First-principles data

## cubic InMg3C (Pm-3m)
DFT-PBE results
cell volume per atom: 18.9 Å³ per atom

## B1 BeO
DFT-PBE results
cell volume per atom: 6.0 Å³ per atom
measured: BeO (P63mc): volume 6.90 Å³/atom (diffraction)

## cubic CeO2, -1.5% biaxial strain in the (001) plane
WC results
cell volume per atom: 12.9 Å³ per atom
measured: unstrained CeO2 (Fm-3m): volume 13.18 Å³/atom (298 K, diffraction)

## rock-salt KH
DFT-PBEsol results
cell volume per atom: 21.7 Å³ per atom
measured: volume 23.15 Å³/atom (diffraction)

## CaF2-type Al2Pt
DFT-r2SCAN results
cell volume per atom: 17.2 Å³ per atom
measured: volume 17.20 Å³/atom (diffraction)

## Cs2SnBr2Cl4 (I4/mmm)
optB88-vdW results
cell volume per atom: 32.6 Å³ per atom

## β-cristobalite SiO2 (I-42d), +1% biaxial strain in the (001) plane
DFT (LDA) results
cell volume per atom: 13.2 Å³ per atom
measured: unstrained SiO2 (P3221): volume 12.55 Å³/atom (diffraction)

## L12 Pd3Cu
DFT-PBEsol results
cell volume per atom: 13.8 Å³ per atom

## tetragonal ordered Ti0.5Hf0.5C (P4/mmm)
PET-OMat-S (machine-learned potential) results
cell volume per atom: 11.5 Å³ per atom

## zircon-type ZrSiO4, at 20 GPa
DFT-PBEsol results
cell volume per atom: 10.1 Å³ per atom
measured: ZrSiO4 (I41/amd) at ambient pressure: volume 10.90 Å³/atom (diffraction)

## cubic In2RhLi (Fm-3m)
PET-OMAD-S (machine-learned potential) results
cell volume per atom: 16.6 Å³ per atom

## bcc Mo, at 10 GPa
DFT-PBE results
cell volume per atom: 15.2 Å³ per atom
measured: Mo (Im-3m) at ambient pressure: volume 15.58 Å³/atom (diffraction)

## Cd2SeS (Cm)
Stillinger-Weber (force field) results
cell volume per atom: 26.2 Å³ per atom

## AlB2-type YB2 (P6/mmm), at 12 GPa
MACE-MPA-0 (machine-learned potential) results
cell volume per atom: 11.2 Å³ per atom
measured: YB2 (P6/mmm) at ambient pressure: volume 12.12 Å³/atom (diffraction)

## tetragonal TaW7 (P-4m2)
DFT-r2SCAN results
cell volume per atom: 16.4 Å³ per atom

## anatase TiO2, at 2.5 GPa
GFN1-xTB (tight binding) results
cell volume per atom: 10.0 Å³ per atom
measured: TiO2 (I41/amd) at ambient pressure: volume 11.36 Å³/atom (diffraction)